| Compound | Symmetry | System | Theory | Remark | Result | expt. |
|---|---|---|---|---|---|---|
| 2H-stannic sulfide | - | 2D sheet, 5 layers thick | revPBE+D3(BJ) | - | theoretical band gap 1.43 eV | SnS2 (P-3m1): band gap = 2.27 eV (monolayer) |
| rhombohedral Al$_{2}$PAs(11-20) slab | R3m | film thickness 15.8 Å | DFT (LDA) | - | electron affinity 4.66 eV | - |
| rhombohedral LiBiF$_{6}$ (lithium hexafluorobismuthate) | R-3 | substitutional Sn impurity at the Bi site (SnBi), 1 out of 4 | DFT-PBE | - | net spin moment of the cell 1 μB; largest spin moment on one atom 0.133 μB | - |
| orthorhombic Sr$_{2}$Ni$_{2}$SiGe | Pmm2 | substitutional Ga impurity at the Ge site (GaGe), 1 out of 4 | DFT-PBEsol | - | lattice constant a 4.012 Å; lattice constant b 4.605 Å; lattice constant c 6.935 Å; mean distance from the doped site to its 3 nearest neighbours 2.390 Å; change in volume per atom 0.253 % | - |
| 3R-silver indium oxide(11-20) slab | - | film thickness 6.6 Å | LAK | - | electron affinity 4.40 eV | - |
| tetragonal LiH$_{2}$N | - | neutral H vacancy (VH) (site 1 of 2), 32-atom supercell, referenced to the pure elements | PET-OMat-S+D3(BJ) (machine-learned potential) | - | formation energy 2.56 eV | - |
| rhombohedral SnZnSSe | R3m | neutral Se vacancy (VSe), 28-atom supercell, referenced to the pure elements | optB88-vdW | doubtful: it includes the strain energy of another functional's geometry | formation energy 1.85 eV | - |
| tetragonal Cd$_{3}$SeTe$_{2}$ | I-4m2 | - | hybrid DFT (HSE06) | - | theoretical band gap 1.47 eV | - |
| TaNb2Si6 | C222 | - | DFT-PBE | - | volume 14.7 Å³/atom | - |
| rhombohedral PbMgSe$_{2}$(11-20) slab | R-3m | film thickness 8.1 Å | SCAN | - | ionization energy 5.34 eV | - |
| MoNiSi | - | (110)-oriented slab, ~10 Å thick, indexed on the ordered crystal's axes | DFT-PBE | - | density of states within about 0.2 eV of the Fermi level 1.078 states/eV per atom; spin polarisation near the Fermi level 44.88 %; largest spin moment on one atom 0.726 μB | - |
| NbW2S4Se2 | Cm | Al substituting for W (next to 3 S and 3 Se), 16.7% Al | PBE+D3(BJ) | doubtful: the average over energy may be far from the value at the Fermi level itself, and can even change the other way | density of states within about 0.4 eV of the Fermi level 0.331 states/eV per atom | - |
| hexagonal GaSe (gallium monoselenide) | P6$_{3}$/mmc | (10-10) slab, film thickness 9.9 Å | DFT-PBE | - | density of states within about 0.2 eV of the Fermi level 0.308 states/eV per atom | - |
| zincblende aluminium arsenide(110) slab | - | film thickness 12.2 Å | hybrid DFT (HSE06) | - | theoretical smallest direct gap 2.311 eV | bulk AlAs (F-43m): smallest direct gap = 3.13 eV (Γ point) |
| rhombohedral Mg$_{2}$Zn$_{3}$S$_{5}$ | R3m | substitutional Li impurity at the Mg site (LiMg) (site 2 of 2), 1 out of 8 | DFT-PBEsol | - | substitution energy 1.89 eV | - |
| Sc2GaAlN4 | P4/mmm | (110) surface, 10.8 Å film | DFT-PBEsol | - | electron affinity 3.38 eV | - |
| K2NiF4-type barium orthoplumbate(001) slab | - | film thickness 20.1 Å | DFT (r2SCAN) | doubtful: it includes the strain energy of another functional's geometry | surface energy 0.62 J/m2 | - |
| SnPtTeSSe$_{2}$ | - | neutral Te vacancy (VTe) in a sheet, 36-atom host supercell | DFT-PBEsol | doubtful | ionization energy 5.21 eV | - |
| monoclinic CoCu$_{4}$ | C2/m | - | MEAM (force field) | - | lowest optical phonon at the zone centre (negative if imaginary) 132.7 cm⁻¹ | - |
| orthorhombic TaNb$_{3}$N$_{4}$(100) slab | Imm2 | film thickness 5.9 Å | DFT-PBEsol | - | surface energy 2.90 J/m2 | - |
| trigonal Ag$_{6}$Al$_{5}$InO$_{12}$ | P-31m | - | DFT-PBEsol | - | formation energy -1.88 eV/atom | - |
| hexagonal YAuSn(10-10) slab | P6$_{3}$mc | film thickness 16.3 Å | DFT-PBE | - | surface energy 1.22 J/m2 | - |
| orthorhombic Hf$_{3}$ZrN$_{4}$ | Pmmm | neutral C at an interstitial site (C$_{i}$), 32-atom supercell, referenced to the pure elements | rev-vdW-DF2 | doubtful: it includes the strain energy of another functional's geometry | formation energy 4.25 eV | - |
| In$_{3}$PAsSb | - | (100)-oriented slab, thickness ≈ 9 Å, indexed as {100} in the underlying tetragonal cell | DFT-PBE | - | electron affinity 4.12 eV | - |
| LaCu2InO4 | C2/m | (010) surface, 9.1 Å film | DFT (LDA) | - | electron affinity 3.26 eV | - |
| α-hafnium metal(11-20) slab | - | film thickness 6.4 Å | DFT-PBE | - | surface energy 1.85 J/m2 | - |
| rhombohedral AuGaS$_{2}$ | R3m | - | PBEsol+D3(BJ) | doubtful: it includes the strain energy of another functional's geometry | formation energy -0.29 eV/atom | - |
| orthorhombic Au$_{3}$In | Pmmn | - | DFT (LDA) | - | density of states within about 0.4 eV of the Fermi level 0.281 states/eV per atom | - |
| ZrTi3O8 | C222 | - | rigid-ion Morse (force field) | - | volume 12.1 Å³/atom | - |
| AuBe | P213 | (001) surface, 9.3 Å film | DFT-PBE | - | density of states within about 0.2 eV of the Fermi level 0.259 states/eV per atom | - |
| trigonal GaAlNP(11-20) slab | P3m1 | film thickness 8.7 Å | optB86b-vdW | - | ionization energy 5.12 eV | - |
| tetragonal SrTiO3 | I4/mcm | - | hybrid DFT (HSE06) | - | theoretical band gap 3.47 eV | band gap = 3.22 eV (perovskite, single crystal, 8 K, photoluminescence) |